Computed values

When In2Ga2ZnCuO8 (space group Pm, monoclinic) is calculated with SevenNet-l3i5 (machine-learned potential), the bulk modulus is 145 GPa.

When TaMo3 (space group Immm, orthorhombic) is calculated with r2SCAN, the bulk modulus is 257 GPa.

When Cs2SnBrI3 (space group Immm, orthorhombic) is calculated with PBEsol, the bulk modulus is 14 GPa.

When InGa3Se4 (space group Pm-3m, cubic) is calculated with HSE06, the bulk modulus is 64 GPa.

When Hf2WGa3 (space group R-3m) is calculated with MACE-MPA-0 (machine-learned potential), the bulk modulus is 185 GPa.

When Ta2RuPdSn2 (space group I-42d) is calculated with PBEsol, the bulk modulus is 173 GPa.

We ran PET-OMAD-S (machine-learned potential) on BaMoSbO6 (space group P312) and found that its bulk modulus is 76 GPa.

We ran PBEsol on La2InGe (space group Amm2) and found that its bulk modulus is 58 GPa.

When CoPdSi (space group P4/nmm, tetragonal) is calculated with PBEsol, the bulk modulus is 213 GPa.

When CoRh2Se3S (space group R-3m, rhombohedral) is calculated with PBEsol, the bulk modulus is 136 GPa.

We ran MACE-MPA-0 (machine-learned potential) on CrB4 (chromium tetraboride) (space group Pnnm, orthorhombic) and found that its bulk modulus is 328 GPa. In experiments on CrB4 (Pnnm), the bulk modulus is 232 GPa.

When CdZn2HgSe4 (space group I-4, tetragonal) is calculated with PET-OMat-S (machine-learned potential), the bulk modulus is 49 GPa.

We ran EAM (force field) on TaW3Mo2 (space group P4/mmm, tetragonal) and found that its bulk modulus is 265 GPa.

We ran PBEsol on TaNb2Si2 (space group P4/mbm, tetragonal) and found that its bulk modulus is 213 GPa.

When La5ZnPb3 (space group P63/mcm, hexagonal) is calculated with SevenNet-0 (machine-learned potential), the bulk modulus is 43 GPa.

We ran PBEsol on Sr2CaCu3O6 (space group C2/m, monoclinic) and found that its bulk modulus is 126 GPa.